Computed values

Crystal  Symmetry  Theory  Result  lab value
TbRhSn  P-62m, No. 189  r²SCAN  unscreened plasma energy ħω_pl 3.3 eV; root mean square electron velocity on the Fermi surface 0.40 ×10⁶ m/s; Fermi-level density of states g(E_F) summed over spin 0.56 per eV per atom; electron–phonon coupling constant λ 0.68; electron–phonon transport coupling constant λ_tr 0.92; median phonon energy weighted by α_tr²F(ω)/ω 3.6 meV  -
BaPtSb  P-6m2  PBEsol + SOC  plasma frequency along the a axis 5.0 eV; ω_p (E ∥ c) 1.7 eV  -
BaIrIn₂  Cmcm, No. 63  r²SCAN  plasma frequency along the a axis 4.2 eV; plasma frequency along the b axis 2.6 eV; ω_p (E ∥ c) 4.0 eV  -
ZrPd₂Si₂  I4/mmm, No. 139  r²SCAN  unscreened plasma energy ħω_pl 5.5 eV; root mean square electron velocity on the Fermi surface 0.63 ×10⁶ m/s; Fermi-level density of states g(E_F) summed over spin 0.46 per eV per atom; electron–phonon coupling constant λ 0.53; electron–phonon transport coupling constant λ_tr 0.57; median phonon energy weighted by α_tr²F(ω)/ω 14 meV  -
Ba₂PtIrN₂  Pmmm, No. 47  PBEsol + SOC  unscreened plasma energy ħω_pl 4.4 eV; root mean square electron velocity on the Fermi surface 0.71 ×10⁶ m/s; ħω_ln 20 meV; coupling-weighted RMS phonon energy 48 meV; electron-phonon coupling constant λ times mean square phonon energy 270 meV²; λ-weighted median phonon energy 14 meV  -
Zr₃As  P4₂/n, No. 86  PBEsol  unscreened plasma energy ħω_pl 1.6 eV; root mean square electron velocity on the Fermi surface 0.15 ×10⁶ m/s; ħω_ln 16 meV; coupling-weighted RMS phonon energy 18 meV; electron-phonon coupling constant λ times mean square phonon energy 150 meV²; λ-weighted median phonon energy 16 meV  -
Ca₂Ni₂Zn₃  C2/m, No. 12  r²SCAN  unscreened plasma energy ħω_pl 4.6 eV; root mean square electron velocity on the Fermi surface 0.52 ×10⁶ m/s; ħω_ln 14 meV; coupling-weighted RMS phonon energy 16 meV; electron-phonon coupling constant λ times mean square phonon energy 88 meV²; λ-weighted median phonon energy 14 meV  -
Sc4Rh7Ge6  Im-3m  r²SCAN  unscreened plasma energy ħω_pl 2.9 eV; root mean square electron velocity on the Fermi surface 0.32 ×10⁶ m/s; ħω_ln 19 meV; coupling-weighted RMS phonon energy 21 meV; electron-phonon coupling constant λ times mean square phonon energy 130 meV²; λ-weighted median phonon energy 19 meV  -
BaPdSi₃  I4mm, No. 107  r²SCAN  unscreened plasma energy ħω_pl 5.0 eV; root mean square electron velocity on the Fermi surface 0.74 ×10⁶ m/s; Fermi-level density of states g(E_F) summed over spin 0.35 per eV per atom; electron–phonon coupling constant λ 0.59; electron–phonon transport coupling constant λ_tr 0.58; median phonon energy weighted by α_tr²F(ω)/ω 20 meV  -
ZrSi2-type HfSi₂  -  r²SCAN  plasma frequency along the a axis 4.3 eV; plasma frequency along the b axis 2.7 eV; ω_p (E ∥ c) 4.7 eV  plasma energy = 1.5 eV (Drude parameters from optical data collated by Nava et al.)
MgRh₄Ga₃  R-3m, No. 166  r²SCAN  unscreened plasma energy ħω_pl 4.7 eV; root mean square electron velocity on the Fermi surface 0.71 ×10⁶ m/s; Fermi-level density of states g(E_F) summed over spin 0.22 per eV per atom; electron–phonon coupling constant λ 0.07; electron–phonon transport coupling constant λ_tr 0.09; median phonon energy weighted by α_tr²F(ω)/ω 18 meV  -
LaIrP  I4₁md, No. 109  PBEsol + SOC  unscreened plasma energy ħω_pl 2.9 eV; root mean square electron velocity on the Fermi surface 0.32 ×10⁶ m/s; ħω_ln 13 meV; coupling-weighted RMS phonon energy 17 meV; electron-phonon coupling constant λ times mean square phonon energy 270 meV²; λ-weighted median phonon energy 12 meV  -
TaIrGa  P-62m, No. 189  PBEsol + SOC  unscreened plasma energy ħω_pl 3.2 eV; root mean square electron velocity on the Fermi surface 0.40 ×10⁶ m/s; ħω_ln 15 meV; coupling-weighted RMS phonon energy 17 meV; electron-phonon coupling constant λ times mean square phonon energy 130 meV²; λ-weighted median phonon energy 15 meV  -
PtB  P-3m1, No. 164  PBEsol + SOC  plasma frequency along the a axis 2.9 eV; ω_p (E ∥ c) 1.8 eV  -
Nb₂GaC MAX phase  P6₃/mmc, No. 194  r²SCAN  plasma frequency along the a axis 5.2 eV; ω_p (E ∥ c) 3.0 eV  -
BaIrAl2  Cmcm  r²SCAN  unscreened plasma energy ħω_pl 3.6 eV; root mean square electron velocity on the Fermi surface 0.56 ×10⁶ m/s; Fermi-level density of states g(E_F) summed over spin 0.38 per eV per atom; electron–phonon coupling constant λ 0.35; electron–phonon transport coupling constant λ_tr 0.34; median phonon energy weighted by α_tr²F(ω)/ω 12 meV  -
MgIn₇  Fm-3m, No. 225  r²SCAN  unscreened plasma energy ħω_pl 8.4 eV; root mean square electron velocity on the Fermi surface 1.34 ×10⁶ m/s; Fermi-level density of states g(E_F) summed over spin 0.38 per eV per atom; electron–phonon coupling constant λ 0.85; electron–phonon transport coupling constant λ_tr 0.76; median phonon energy weighted by α_tr²F(ω)/ω 6.1 meV  -
TiNbP  Pnma, No. 62  r²SCAN  unscreened plasma energy ħω_pl 2.8 eV; root mean square electron velocity on the Fermi surface 0.38 ×10⁶ m/s; ħω_ln 25 meV; coupling-weighted RMS phonon energy 30 meV; electron-phonon coupling constant λ times mean square phonon energy 210 meV²; λ-weighted median phonon energy 24 meV  -
ScRu6P4  P-6m2  r²SCAN  plasma frequency along the a axis 2.1 eV; ω_p (E ∥ c) 4.5 eV  -
La₄RhIn₁₂  Im-3m, No. 229  r²SCAN  unscreened plasma energy ħω_pl 3.3 eV; root mean square electron velocity on the Fermi surface 0.58 ×10⁶ m/s; ħω_ln 11 meV; coupling-weighted RMS phonon energy 12 meV; electron-phonon coupling constant λ times mean square phonon energy 44 meV²; λ-weighted median phonon energy 12 meV  -
HoTe3  Cmcm  r²SCAN  unscreened plasma energy ħω_pl 5.9 eV; root mean square electron velocity on the Fermi surface 1.47 ×10⁶ m/s; ħω_ln 9.3 meV; coupling-weighted RMS phonon energy 11 meV; electron-phonon coupling constant λ times mean square phonon energy 69 meV²; λ-weighted median phonon energy 9.9 meV  -
HoCuGe  P6₃mc, No. 186  r²SCAN  plasma frequency along the a axis 2.4 eV; ω_p (E ∥ c) 1.3 eV  -
rock-salt ThC  Fm-3m, No. 225  PBEsol + SOC  unscreened plasma energy ħω_pl 3.8 eV; root mean square electron velocity on the Fermi surface 0.37 ×10⁶ m/s; Fermi-level density of states g(E_F) summed over spin 0.77 per eV per atom; electron–phonon coupling constant λ 0.90; electron–phonon transport coupling constant λ_tr 1.01; median phonon energy weighted by α_tr²F(ω)/ω 34 meV  -
Bi₂InTe₄  R-3m, No. 166  PBEsol + SOC  unscreened plasma energy ħω_pl 3.6 eV; root mean square electron velocity on the Fermi surface 0.47 ×10⁶ m/s; ħω_ln 7.3 meV; coupling-weighted RMS phonon energy 8.7 meV; electron-phonon coupling constant λ times mean square phonon energy 95 meV²; λ-weighted median phonon energy 8.7 meV  -
Heusler Rh₂CuSn  -  PBEsol + SOC  unscreened plasma energy ħω_pl 4.9 eV; root mean square electron velocity on the Fermi surface 0.56 ×10⁶ m/s; Fermi-level density of states g(E_F) summed over spin 0.42 per eV per atom; electron–phonon coupling constant λ 0.10; electron–phonon transport coupling constant λ_tr 0.11; median phonon energy weighted by α_tr²F(ω)/ω 14 meV  -
HoB2  P6/mmm  r²SCAN  unscreened plasma energy ħω_pl 5.4 eV; root mean square electron velocity on the Fermi surface 0.69 ×10⁶ m/s; Fermi-level density of states g(E_F) summed over spin 0.28 per eV per atom; electron–phonon coupling constant λ 0.43; electron–phonon transport coupling constant λ_tr 0.48; median phonon energy weighted by α_tr²F(ω)/ω 46 meV  -
C14 YMg₂  -  r²SCAN  plasma frequency along the a axis 3.4 eV; ω_p (E ∥ c) 3.1 eV  -
Y₅Ge₄  Cmce, No. 64  r²SCAN  unscreened plasma energy ħω_pl 2.2 eV; root mean square electron velocity on the Fermi surface 0.34 ×10⁶ m/s; Fermi-level density of states g(E_F) summed over spin 0.40 per eV per atom; electron–phonon coupling constant λ 0.52; electron–phonon transport coupling constant λ_tr 0.50; median phonon energy weighted by α_tr²F(ω)/ω 14 meV  -
LaMg₂Cu₉  P6₃/mmc, No. 194  r²SCAN  plasma frequency along the a axis 3.4 eV; ω_p (E ∥ c) 4.7 eV  -
Mo2C  Pnnm  r²SCAN  unscreened plasma energy ħω_pl 6.1 eV; root mean square electron velocity on the Fermi surface 0.55 ×10⁶ m/s; Fermi-level density of states g(E_F) summed over spin 0.57 per eV per atom; electron–phonon coupling constant λ 0.74; electron–phonon transport coupling constant λ_tr 0.79; median phonon energy weighted by α_tr²F(ω)/ω 21 meV  Mo2C (Pbcn): electron–phonon coupling constant = 0.51 (polycrystal, by McMillan's formula, inverted McMillan formula)
D022 HfGa₃  I4/mmm, No. 139  r²SCAN  plasma frequency along the a axis 5.7 eV; ω_p (E ∥ c) 5.2 eV  -
La₂IrAu₃Ge₄  P4mm, No. 99  PBEsol + SOC  unscreened plasma energy ħω_pl 4.1 eV; root mean square electron velocity on the Fermi surface 0.62 ×10⁶ m/s; Fermi-level density of states g(E_F) summed over spin 0.34 per eV per atom; electron–phonon coupling constant λ 0.44; electron–phonon transport coupling constant λ_tr 0.44; median phonon energy weighted by α_tr²F(ω)/ω 8.7 meV  -